{"compound": "SrAgAs", "space_group": "#71", "lab value": "SrAgAs (P63/mmc): volume 24.55 Å³/atom (diffraction)", "method": "PET-MAD-S 1.6 (machine-learned potential)", "V/N [Å3/atom]": 25.3}
{"compound": "FeCoSi", "space_group": "#62", "system": "at 7.5 GPa", "lab value": "FeCoSi (Pnma): a = 4.942, b = 3.776, c = 7.172 Å (powder, Guinier X-ray diffraction, on the paper's own axes)", "method": "DFT-PBEsol", "a-axis lattice constant [angstrom]": 4.771, "cell parameter along the b axis [angstrom]": 3.644, "lattice constant c [angstrom]": 6.924, "theoretical density [g/cm3]": 7.882, "nearest-neighbor distance averaged over all atoms [angstrom]": 2.266, "min. Si–1NN distance [angstrom]": 2.253}
{"compound": "In4MnPd5", "space_group": "P4/mmm", "system": "on the lattice of Mg4MnPd5", "method": "MS-B86bl", "net spin moment [μB/atom]": 0.43}
{"compound": "Nb₃Al₂", "space_group": "#127", "system": "at 20 GPa", "method": "r²SCAN-L", "mean density of states in a window of roughly ±0.2 eV centred on EF [states/eV per atom]": 0.367}
{"compound": "W₂Ir₃Co₃", "space_group": "#187", "method": "PET-OMat-S (machine-learned potential)", "stiffness matrix element C44 [GPa]": 139.3, "Voigt-Reuss-Hill Poisson ratio ν_VRH": 0.270, "vL (polycrystal) [km/s]": 5.436, "polycrystalline shear wave velocity [km/s]": 3.050, "θD^el [K]": 425.5}
{"compound": "C₁₀H₈BrN₃O₂", "space_group": "#11", "method": "GW (G0W0@r²SCAN)", "calculated smallest direct gap [eV]": 4.924}
{"compound": "Na₂AlH₅", "space_group": "#123", "method": "DFT (LDA)", "calculated smallest direct gap [eV]": 1.745}
{"compound": "Fe₂Pt", "space_group": "#164", "system": "at 20 GPa", "method": "DFT-HSE06", "net spin moment [μB/atom]": 2.26}
{"compound": "In₂Al₅P₅As₂", "space_group": "#160", "method": "DFT-PBEsol", "ΔEf [eV/atom]": -0.41}
{"compound": "Ca₂Ag₂Bi₂Se₃S₃", "space_group": "#6", "system": "same cell size and shape as Sr₂Ag₂Bi₂Se₃S₃", "method": "DFT-r2SCAN", "nearest-neighbor distance averaged over all atoms [angstrom]": 2.761, "average Ca-site bond length (10 nearest neighbors) [angstrom]": 3.315}
{"compound": "Ga₂AlN₂P", "space_group": "#44", "system": "+1% (010) biaxial strain", "method": "DFT-PBEsol", "remark": "doubtful: the gap is so narrow that the bands may be crossed or inverted", "calculated smallest direct gap [eV]": 0.218}
{"compound": "In₄SeS", "space_group": "#166", "system": "at 4 GPa", "method": "DFT-r2SCAN", "relative volume change [%]": -9.094}
{"compound": "BaBi₂HfO₆", "space_group": "#146", "system": "[0001], [11̄00] shear strain component = +2.25%", "method": "DFT-PBEsol", "strain energy per atom [meV atom⁻¹]": 0.643, "shearing stress [GPa]": 0.612}
{"compound": "Sc₄CoPt₃", "space_group": "#25", "system": "same cell size and shape as Sc₄CoNi₃", "method": "DFT-PBEsol", "nearest-neighbor distance averaged over all atoms [angstrom]": 2.507, "average Pt-site bond length (9 nearest neighbors) [angstrom]": 2.674}
{"compound": "GaAlSe₃", "space_group": "#36", "system": "-1.2% (010) biaxial strain", "method": "r²SCAN+D3(BJ)", "first-shell Al bond distance (max.) [angstrom]": 2.610, "ε⊥ (normal to the (010) plane) [%]": 0.726}
{"compound": "scheelite-type ScVO₄", "system": "+1% (001) biaxial strain", "lab value": "unstrained ScVO4 (I41/amd): volume 11.72 Å³/atom (diffraction)", "method": "SevenNet-l3i5 (machine-learned potential)", "V/N [Å3/atom]": 10.9}
{"compound": "CsCl-type CoSi", "space_group": "#221", "system": "-4.5% (001) biaxial strain", "method": "r²SCAN+rVV10", "net spin moment [μB/atom]": 0.30}
{"compound": "HfSiSe", "space_group": "#129", "method": "PET-OMAD-S (machine-learned potential)", "remark": "without LO-TO splitting", "highest Γ-point phonon frequency [1/cm]": 332}
{"compound": "GaBiS", "space_group": "#12", "system": "+0.5% (100) biaxial strain", "method": "rev-vdW-DF2", "V/N [Å3/atom]": 27.1}
{"compound": "cubic LaAlO₃", "lab value": "volume 11.11 Å³/atom (diffraction)", "method": "DFT-r2SCAN", "V/N [Å3/atom]": 10.8}
{"compound": "Sr₂LiO₂I", "space_group": "#166", "method": "SevenNet-l3i5 (machine-learned potential)", "stiffness matrix element C44 [GPa]": 13.38, "Voigt-Reuss-Hill Poisson ratio ν_VRH": 0.312, "vL (polycrystal) [km/s]": 4.199, "polycrystalline shear wave velocity [km/s]": 2.194, "θD^el [K]": 251.7}
{"compound": "Pd8In", "space_group": "I4/mmm", "method": "PET-OMat-S (machine-learned potential)", "ΔEf [eV/atom]": -0.22}
{"compound": "CsMg2Sn2As3", "space_group": "Pmmm", "method": "DFT-HSE06", "remark": "doubtful: it includes the strain energy of another functional's geometry", "ΔEf [eV/atom]": -0.33}
{"compound": "HfVO₄", "space_group": "#12", "method": "DFT-PBEsol", "V/N [Å3/atom]": 12.8}